Calculations on Pb<sub>2</sub>SSe (space group R-3m, No. 166) (+1.5% biaxial strain in the (0001) plane) with DFT-LDA yield a theoretical E<sub>g</sub>^dir of 0.367 eV. In the lab, unstrained PbS0.5Se0.5 (alloy, Fm-3m) shows a band gap of 0.33 eV (300 K).
Calculations on AsGa<sub>2</sub>P (space group P3m1, No. 156) (-3% biaxial strain in the (10-10) plane, other dimensions held) with GGA-PBEsol yield a theoretical E<sub>g</sub>^dir of 0.703 eV. Measurements on GaP0.5As0.5 (alloy, F-43m) find a smallest direct gap of 2.04 eV (polycrystal, 1e+17 carriers per cm³, 300 K, electroreflectance).
Calculations on As<sub>4</sub>Ru (space group P2<sub>1</sub>/c, No. 14) with HSE yield a theoretical E<sub>g</sub>^dir of 0.934 eV.
Calculations on a sheet of BiSbTe3 with r2SCAN+D3(BJ) yield a theoretical E<sub>g</sub>^dir of 1.223 eV.
With GW (G0W0 from PBE), we obtain for GaInN<sub>4</sub>Sc<sub>2</sub> (space group P3m1, No. 156) a theoretical E<sub>g</sub>^dir of 2.038 eV.
Calculations on Cd<sub>3</sub>SeTe<sub>2</sub> (space group Imm2, No. 44) (+2.25% biaxial strain in the (001) plane, other dimensions held) with GGA-PBEsol yield a theoretical E<sub>g</sub>^dir of 0.392 eV.
Calculations on cubic ZrO2 (space group Fm-3m) with HSE03 yield a theoretical E<sub>g</sub>^dir of 5.202 eV. Experiment gives ZrO2 (monoclinic, P21/c) a smallest direct gap of 5.3 eV (electron energy loss spectroscopy).
Calculations on ScPb2NbO6 (space group Amm2) with HSEsol yield a theoretical E<sub>g</sub>^dir of 3.788 eV. When ScPb2NbO6 (alloy, Pm-3m) is measured, the band gap is 3.2 eV (optical absorption edge).
Calculations on LaNaO<sub>6</sub>Zr<sub>2</sub> (space group P4/mmm, No. 123) with HSE06+D3(BJ)-ATM yield a theoretical E<sub>g</sub>^dir of 4.883 eV.
With GGA-PBEsol, we obtain for Ta3SbO10 (space group Pm) (-0.8% uniaxial strain along [100]) a theoretical E<sub>g</sub>^dir of 2.231 eV.
With rSCAN, we obtain for BaCaMg<sub>4</sub>P<sub>4</sub> (space group P2/m, No. 10) (on the lattice of BaCaMg4As4) a theoretical E<sub>g</sub>^dir of 1.660 eV.
Calculations on MgTe<sub>3</sub>Zn<sub>2</sub> (space group P3m1, No. 156) with r2SCAN0 yield a theoretical E<sub>g</sub>^dir of 3.095 eV.
With B3LYP, we obtain for AlO<sub>6</sub>ScY<sub>2</sub> (space group P-6m2, No. 187) a theoretical E<sub>g</sub>^dir of 5.141 eV.
With DFT-LDA, we obtain for Sn3CdO4 (space group P4mm) (on the lattice of Sn3ZnO4) a theoretical E<sub>g</sub>^dir of 1.174 eV.
With GGA-PBE, we obtain for rhombohedral ordered In0.5Ga0.25Al0.25Sb (space group R3m, #160) ((0001) biaxial strain, ε = +2%) (remark: doubtful: the gap is so narrow that the bands may be crossed or inverted) a theoretical E<sub>g</sub>^dir of 0.116 eV.
With GGA-PBEsol, we obtain for GeSi<sub>7</sub> (space group Pm, No. 6) a theoretical E<sub>g</sub>^dir of 0.287 eV.
Calculations on Ga3AlN4 (space group P3m1) (at 10 GPa) with DFT-LDA yield a theoretical E<sub>g</sub>^dir of 2.819 eV. As measured, Ga3AlN4 (alloy, P63mc) has a band gap of 3.95 eV (film, 106 nm, 300 K, spectroscopic ellipsometry).
Calculations on Mg2CdZnSe4 (space group Pm) with r2SCAN+D3(BJ) yield a theoretical E<sub>g</sub>^dir of 2.203 eV.
With AM05, we obtain for Cu2InGaO4 (space group P-6m2) a theoretical E<sub>g</sub>^dir of 0.774 eV.
Calculations on O<sub>6</sub>Pb<sub>2</sub>SnTi (space group R3m, No. 160) with RPBE yield a theoretical E<sub>g</sub>^dir of 2.803 eV.
With HSE03, we obtain for Bi<sub>2</sub>MgO<sub>6</sub>Ti (space group R3, No. 146) a theoretical E<sub>g</sub>^dir of 3.722 eV.
With GW (G0W0 from PBE), we obtain for CdI2-type magnesium iodide (space group P-3m1, No. 164) (+2.4% biaxial strain in the (0001) plane, other dimensions held) a theoretical E<sub>g</sub>^dir of 5.016 eV.
With HSE06@PBE, we obtain for Ge<sub>2</sub>N<sub>8</sub>Si<sub>3</sub>Sn (space group C2, No. 5) a theoretical E<sub>g</sub>^dir of 3.921 eV.
With GFN1-xTB (tight binding), we obtain for anatase TiO2 (space group I41/amd) (-0.75% uniaxial strain along [001]) a theoretical E<sub>g</sub>^dir of 1.767 eV. Experimentally, unstrained TiO2 (anatase, I41/amd) has a smallest direct gap of 3.5 eV.